Computed values

Formula & Space group & System & measured & Method & Remark & Result \\
\hline
SnBiSbTe$_{4}$ & R3m & 2D form, 1 monolayer & - & optB88-vdW & doubtful: it includes the strain energy of another functional's geometry & formation enthalpy -0.15 eV/atom \\
BaNbS3 & P63/mmc & Zr substituting for Nb, 1 in 6 & - & r2SCAN & - & substitution energy E$_{sub}$ -1.90 eV \\
alpha-stannous selenide & - & 2D form, 1 monolayer & bulk SnSe (orthorhombic layered, Pnma): smallest direct gap 1.06 eV (single crystal, 300 K, spectroscopic ellipsometry) & HSE06@PBE & doubtful: differences from other cells or methods may come from unequal k-meshes, smearings or other settings & calculated minimum direct band gap 1.318 eV \\
HfNbN$_{2}$ & P-6m2 & - & - & PBEsol & - & unit-cell edge length a 3.023 Å; c 5.485 Å; ρ 11.46 g/cm³; mean nearest-neighbour distance 2.209 Å; average distance between Hf and its 6 nearest neighbours 2.242 Å \\
TlGaSeTe & P4/mbm & - & - & HSE06@PBE & - & calculated bandgap energy 0.95 eV \\
CrMoCN (11-20) surface & P3m1 & d$_{slab}$ = 7.0 Å & - & LDA & doubtful & calculated bandgap energy 0.00 eV \\
rutile titanium(IV) oxide (101) surface & P4$_{2}$/mnm & d$_{slab}$ = 9.9 Å & bulk TiO2 (rutile, P42/mnm): band gap 3.02 eV (direct) & PBEsol & - & calculated bandgap energy 2.14 eV \\
indium monobismuthide (InBi) & P6$_{3}$/mmc & (10-10) facet, d$_{slab}$ = 7.2 Å & - & PBEsol & - & work function 4.33 eV \\
gallium(III) antimonide (GaSb) & - & (110) facet, d$_{slab}$ = 8.6 Å & electron affinity 4.06 eV (single crystal, (110) face, photoelectric threshold minus gap) & HSE06@PBE & - & electron affinity 3.72 eV \\
CdHgZr$_{2}$S$_{6}$ & R32 & - & - & LDA & - & average volume per atom 21.5 A^3/atom \\
Sb3GaSe4Te2 & - & Cl substituting for Se (site 3 of 4) in a sheet, 1 in 8 & - & PBEsol & doubtful & work function 4.53 eV \\
tin(II) sulfate (SnSO$_{4}$) & Pnma & 2D form, 1 monolayer & - & r²SCAN+rVV10 & - & ionization energy 8.48 eV \\
Al$_{6}$P$_{2}$AsSb$_{3}$ & Pmm2 & point defect Ru$_{Al}$ (site 5 of 6), 1 out of 24 & - & PBEsol & - & max. atomic spin moment m$_{s}$ 0.428 Bohr magnetons \\
Bi3SbSeTe5 & Cm & sheet, 1 layer & - & r²SCAN+D3(BJ) & - & electron effective mass 0.12 m_0 \\
TaVC (11-20) surface & P3m1 & d$_{slab}$ = 6.0 Å & - & PBEsol & - & surface energy 3.72 J m⁻² \\
Al$_{2}$Cu & Cmcm & neutral point defect Vac$_{Al}$ (next to 8 Al and 4 Cu), 36 atoms per supercell & - & PBEsol & - & mean density of states in a window of roughly ±0.4 eV centred on E$_{F}$ 0.341 states/eV per atom \\
aluminium antimonide (AlSb) & I-4m2 & biaxially strained by +1.6% in the (001) plane & unstrained AlSb (phase not stated): band gap 1.6 eV (indirect, conduction minimum near X) & WC & - & calculated largest energy gap near the Fermi level 0.969 eV; calculated highest occupied to lowest unoccupied eigenvalue gap 0.969 eV \\
WMo$_{2}$VSe$_{8}$ & P-6m2 & neutral point defect Va$_{Mo}$, 36 atoms per supercell & - & PBE & - & mean density of states in a window of roughly ±0.4 eV centred on E$_{F}$ 0.412 states/eV per atom; spin polarization near the Fermi level -6.57 %; cell spin magnetic moment 3.099 Bohr magnetons; max. atomic spin moment m$_{s}$ 1.107 Bohr magnetons \\
Sn$_{3}$GeO$_{8}$ & P2/m & neutral point defect Ge$_{Sn}$ (site 1 of 2), 24-atom cell, chemical potentials of the pure elements & - & r2SCAN & doubtful: it includes the strain energy of another functional's geometry & E$_{f}$ 0.77 eV \\
nickel hexathiohypodiphosphate (NiPS$_{3}$) & C2/m & neutral point defect Vac$_{S}$ (site 2 of 2), 30 atoms per supercell & - & vdW-DF2 & - & cell spin magnetic moment 0.000 Bohr magnetons; max. atomic spin moment m$_{s}$ 1.155 Bohr magnetons \\
Hf4CN3 & Cmmm & neutral N vacancy (site 1 of 2), 32-atom cell & - & r2SCAN & - & mean density of states in a window of roughly ±0.4 eV centred on E$_{F}$ 0.249 states/eV per atom \\
rhenium ditelluride (ReTe$_{2}$) & Pa-3 & - & - & PET-OMAD-S (machine-learned potential) & - & average volume per atom 22.8 A^3/atom \\
Hf$_{2}$CoCuGe$_{2}$ (11-20) surface & R3m & d$_{slab}$ = 6.2 Å & - & r2SCAN & - & work function 4.32 eV \\
PbFI & P4/nmm & 2D form, 1 monolayer & - & PBE & - & electron affinity 4.03 eV \\